Crystal; Symmetry; System; expt.; Functional; Remark; Result
AlB2-type MnB₂; -; -; Debye temperature = 632 K (calorimetric, low-temperature specific heat); HSEsol; -; Debye temperature (Θ_D) 928 K
gamma AlTi; -; -; formation enthalpy = -72.7 kJ/mol, or -0.377 eV per atom; SCAN; -; ΔE_f -0.44 eV per atom
GdVO4; I41/amd; -; -; r2SCAN+D4; -; spin magnetic moment of Gd 6.88 μ_B
ZrS3; P21/m; -; a = 5.111, b = 3.618, c = 8.973 Å (powder XRD at room temperature, on the paper's own axes); OFR2; -; "unit-cell parameter a 5.126 Å; b 3.623 Å; c-axis length 9.077 Å; β 98.17 °"
mullite-type Fe₄Bi₂O₉; -; -; volume = 13.34 Å³/atom (diffraction); optB86b-vdW; -; volume 13.4 Å3/atom
K₂B₄O₇; P1̄, No. 2; -; -; PBE; -; theoretical band-gap energy 4.83 eV
demicheleite-(I) (BiSI); Pnma; -; a = 8.516, b = 4.176, c = 10.264 Å (powder, 300 K, synchrotron XRD, on the paper's own axes); revTPSS; -; "unit-cell parameter a 8.553 Å; b 4.166 Å; c-axis length 10.446 Å"
roquesite (InCuS₂); -; -; -; r2SCAN; -; E_coh 3.68 eV per atom
Hg₃Tl₂Te₄; C2/c, No. 15; -; -; RPBE; it relaxed far from the starting structure; "unit-cell parameter a 14.606 Å; b 7.366 Å; c-axis length 19.336 Å; β 112.79 °"
ReB₄; P6₃/mmc, No. 194; -; a = 2.93, c = 10.815 Å (hexagonal, puckered boron layers linked by B2 dumbbells, 300 K, synchrotron powder XRD); RPBE; -; "unit-cell parameter a 2.951 Å; c-axis length 10.866 Å"
In₆S₇; P2₁/m, No. 11; -; a = 9.09, b = 3.887 Å (crystal structure determination, on the paper's own axes); revPBE+D3; -; "unit-cell parameter a 9.063 Å; b 3.873 Å; c-axis length 16.964 Å; β 101.49 °"
Heusler MnRh₂Ge; -; -; -; vdW-DF2; -; "spin magnetic moment of Rh 0.00 μ_B; spin magnetic moment of Mn 3.63 μ_B"
Sb₂O₅; C2/c, No. 15; -; volume = 11.37 Å³/atom (diffraction); vdW-DF2; -; volume 12.8 Å3/atom
Rb₂CO₃; P2₁/c, No. 14; -; volume = 17.98 Å³/atom (diffraction); BLYP; it relaxed far from the starting structure; volume 20.3 Å3/atom
InKSe₂; C2/c, No. 15; -; -; r2SCANh; -; ΔE_f -1.15 eV per atom
X2-Y₂SiO₅; -; -; electronic permittivity = 3.11 (least principal value, infrared generalized ellipsometry); r2SCAN0; -; high-frequency dielectric constant 3.05
chernovite (YAsO₄); -; with r2SCAN cell and atomic positions; -; G0W0@r2SCAN, plus r2SCAN's shift by spin-orbit coupling; -; theoretical lowest direct bandgap 7.19 eV
dolomite (CaMgC₂O₆); -; -; bulk modulus = 90.7 GPa (dolomite, powder, K0' = 4, high-pressure X-ray diffraction); revTPSS, Reuss's bound, as under hydrostatic pressure; -; bulk elastic modulus 87 GPa
rock-salt BaO; -; -; -; PBE+D3; -; volume 21.1 Å3/atom
RbBO₂; R3̄c, No. 167; -; formation enthalpy = -971 kJ/mol (298 K); PBE+D3; -; ΔE_f -2.32 eV per atom
rock-salt KI; -; -; longitudinal speed of sound = 2.54 km/s (rock salt, single crystal, 298 K, Hill average of single-crystal constants, ultrasonic pulse), transverse speed of sound = 1.382 km/s (rock salt, single crystal, 295 K, Hill average of single-crystal constants, ultrasonic pulse), Debye temperature = 130.8 K (NaCl structure, from elastic constants, near 0 K); rev-vdW-DF2; -; "longitudinal velocity of sound 2.63 km s⁻¹; transverse acoustic velocity 1.46 km s⁻¹; Debye temperature (Θ_D) 130 K"
B1 ZrC; -; -; formation enthalpy = -44 kcal/mol (NaCl type, 298 K); PBEsol; -; ΔE_f -0.92 eV per atom
NbCuCs₂Se₄; Fddd, No. 70; geometry from r2SCAN plus rVV10 nonlocal correlation; -; G0W0@HSE06; -; theoretical lowest direct bandgap 3.45 eV
zircon-type VCeO₄; -; -; -; PBE+D3; -; "elastic stiffness c33 279 GPa; elastic stiffness c44 39.1 GPa; elastic stiffness c66 10.9 GPa"
stannite SnCdCu₂Se₄; -; -; volume = 24.26 Å³/atom (diffraction); SCAN; -; volume 24.4 Å3/atom
tellurantimony (Sb₂Te₃); -; -; shear modulus = 18 GPa (polycrystal, 300 K, resonant ultrasound), Young's modulus = 45 GPa (polycrystal, 300 K, resonant ultrasound); vdW-DF3-opt2; -; "polycrystalline shear modulus G 22.8 GPa; aggregate Young's modulus 56.6 GPa; orientation-averaged Poisson's ratio 0.239; elastic stiffness c11 76.2 GPa; elastic stiffness c12 18.3 GPa; elastic stiffness c13 24.9 GPa"
filled skutterudite Fe₄CeP₁₂; -; -; -; AM05; -; volume 13.3 Å3/atom
ZnDyCsTe₃; Cmcm, No. 63; -; band gap = 2.12 eV (approximate value); PBE0; 4f levels left out; theoretical band-gap energy 2.80 eV
In4Te3; Pnnm; -; band gap = 0.48 eV; RPBE; -; theoretical band-gap energy 0.19 eV
1:2 ordered perovskite Ta₂MgBa₃O₉; -; -; -; vdW-DF2; -; theoretical band-gap energy 3.30 eV
double perovskite WNiBa₂O₆; -; -; a = 8.075 Å (polycrystal, powder X-ray diffraction); BLYP; -; unit-cell parameter a 8.242 Å
stannite Cu2ZnGeSe4; I-42m; on the HSE06 structure; Cu2ZnGeSe4 (I-4): band gap = 1.38 eV (powder, diffuse reflectance); DD-RSH-CAM with spin-orbit coupling; -; theoretical lowest direct bandgap 1.13 eV